{"formula": "Ag₂AlF₅", "sg": "Immm, No. 71", "xc": "r2SCAN+D3(BJ)-ATM", "volume per atom [Å³/atom]": 12.8}
{"formula": "CuPt-ordered GaAlAs2", "sg": "R3m", "case": "+1.5% biaxial strain in the (0001) plane", "xc": "GFN1-xTB (tight binding)", "volume per atom [Å³/atom]": 23.3}
{"formula": "In₂N₃P₂Sc₃", "sg": "C2/m, No. 12", "xc": "r2SCAN+D3(BJ)", "volume per atom [Å³/atom]": 15.2}
{"formula": "BiO2", "sg": "C2/c", "case": "+1% uniaxial strain along [001]", "xc": "PET-MAD-S 1.6 (machine-learned potential)", "volume per atom [Å³/atom]": 14.3, "expt.": "unstrained BiO2 (C2/c): volume = 13.98 Å³/atom (diffraction)"}
{"formula": "LaNi2Si", "sg": "Pmmn", "xc": "HSE12", "volume per atom [Å³/atom]": 17.3, "expt.": "LaNi2Si (R-3m): volume = 17.63 Å³/atom (293 K, diffraction)"}
{"formula": "S₃Se₂TeZr₃", "sg": "P3m1, No. 156", "case": "-0.8% equibiaxial strain in (0001)", "xc": "r2SCAN+D3(BJ)+SOC", "volume per atom [Å³/atom]": 24.6}
{"formula": "theta-NTa", "sg": "P6̄m2, No. 187", "xc": "DFT (PBEsol)", "volume per atom [Å³/atom]": 10.6, "expt.": "volume = 10.78 Å³/atom (diffraction)"}
{"formula": "BaGe₂Mg₂", "sg": "Fmmm, No. 69", "xc": "hybrid DFT (HSE06)", "volume per atom [Å³/atom]": 24.7, "expt.": "BaGe2Mg2 (I4/mmm): volume = 24.71 Å³/atom (diffraction)"}
{"formula": "As₃Ga₃InN", "sg": "Pm, No. 6", "case": "+1% equibiaxial strain in (010)", "xc": "DFT (PBEsol)", "volume per atom [Å³/atom]": 20.7}
{"formula": "Ge₅Si₃", "sg": "R3m, No. 160", "case": "under uniaxial strain of +2.4% in the [112̄0] direction", "xc": "Tersoff (force field)", "volume per atom [Å³/atom]": 21.9}
{"formula": "F₆HfHg", "sg": "R3̄, No. 148", "xc": "SCAN+rVV10", "remark": "doubtful: it relaxed to a cell whose proportions differ from the given one's by over 8%", "volume per atom [Å³/atom]": 14.9}
{"formula": "CsF₆LiPt", "sg": "P312, No. 149", "xc": "PBEsol+U", "volume per atom [Å³/atom]": 17.7}